Computed values

anatase-type ZrO2 (space group I41/amd) by TM -> volume 14 Å³/atom; vs measured: ZrO2 (P21/c): volume 11.88 Å³/atom (diffraction)
manganese diboride (MnB₂) (space group P6/mmm, No. 191), +1.2% strain applied along the [0001] axis by mTASK -> net magnetic moment 0.0 μB/atom; vs measured: unstrained MnB2 (AlB2 type, P6/mmm): saturation moment per atom 0.0633 μB